Simulation summary

Compound & Symmetry & Case & Functional & Remark & B$_{0}$ [GPa] & measured \\
\hline
Lu$_{3}$TaO$_{7}$ & Cmmm & - & SevenNet-l3i5 (machine-learned potential) & - & 167 & - \\
Hg4SSeTe2 & P4/mmm & - & SevenNet-l3i5 (machine-learned potential) & - & 50 & - \\
strontium oxide & Fm-3m & constrained to the BaO lattice & PBE & - & 25 & unstrained SrO (rocksalt, Fm-3m): bulk modulus = 88 GPa (adiabatic) \\
Cu$_{7}$Zn & P2/m & - & MACE-MPA-0 (machine-learned potential) & - & 124 & - \\
ZrTaB2 & P4/mmm & - & MACE-MPA-0 (machine-learned potential) & - & 223 & - \\
InAl$_{3}$As$_{3}$Sb & Ima2 & - & SevenNet-0 (machine-learned potential) & - & 55 & - \\
B2 PdAl & Pm-3m & - & LDA & - & 183 & - \\
ordered Sn$_{0.5}$Si$_{0.5}$ & P2$_{1}$ & - & PET-OMat-S (machine-learned potential) & - & 40 & - \\
CsAu$_{3}$Se$_{2}$ & P-3m1 & constrained to the RbAu$_{3}$Se$_{2}$ lattice & MACE-MPA-0 (machine-learned potential) & - & 12 & - \\
InGaAlN3 & P3m1 & - & PET-OMat-S (machine-learned potential) & - & 153 & - \\
Li$_{2}$AgIn & Fm-3m & - & r2SCAN & - & 40 & - \\
WSTe & R3m & - & PBE+D3(BJ) & - & 61 & - \\
Fe$_{2}$PtPd & Pmm2 & - & EAM (force field) & - & 175 & - \\
mercury telluride & P3$_{2}$21 & - & PBEsol & - & 32 & HgTe (F-43m): bulk modulus = 47.59 GPa \\
LiMoS$_{2}$ & R-3m & - & PET-OMAD-S (machine-learned potential) & - & 81 & - \\
PbSi$_{7}$C$_{8}$ & R3m & - & PET-OMAD-S (machine-learned potential) & - & 194 & - \\
tantalum phosphide & P-6m2 & constrained to the MoP lattice & PBE & - & 293 & unstrained TaP (I41md): bulk modulus = 225 GPa (synchrotron XRD in a diamond anvil cell) \\
CsGaF$_{4}$ & I-4m2 & - & LDA & - & 34 & - \\
ordered Sn$_{0.5}$Ge$_{0.5}$ & P6$_{3}$mc & - & PBE & - & 46 & - \\
SnSi$_{5}$ & Imm2 & constrained to the GeSi$_{5}$ lattice & LDA & - & 115 & - \\
La$_{2}$FeAlO$_{6}$ & P4/mmm & - & CHGNet 0.3.0 (machine-learned potential) & - & 173 & - \\
TiRuIrAl & P4mm & - & PBEsol & - & 238 & - \\
V2SnGe & Pmmm & - & PET-OMat-S (machine-learned potential) & - & 123 & - \\
Pd$_{2}$CuAg & C2/m & - & PBE & - & 140 & - \\
SnTiS$_{2}$Se$_{2}$ & P2/m & - & LDA & - & 50 & - \\
LuCdGe & P63mc & - & PET-MAD-S 1.6 (machine-learned potential) & - & 76 & - \\
Cu$_{2}$GeO$_{4}$ & I-42m & - & SevenNet-l3i5 (machine-learned potential) & doubtful: it relaxed to a cell whose proportions differ from the given one's by over 8% & 83 & - \\
ordered Ta$_{0.5}$Nb$_{0.5}$S$_{4}$ & P422 & - & MACE-MPA-0 (machine-learned potential) & - & 54 & - \\
Ca$_{3}$Mg$_{2}$ & P4/mbm & - & PBE & - & 23 & - \\
ordered In$_{0.5}$Al$_{0.5}$Sb & P3m1 & - & PBE & - & 42 & - \\
NaCl-type thorium mononitride & - & - & MACE-MPA-0 (machine-learned potential) & - & 170 & bulk modulus = 175 GPa (298 K) \\
beta-gallium nitride & - & - & PBE+D3(BJ) & - & 192 & GaN (4-coordinated): bulk modulus = 189 GPa \\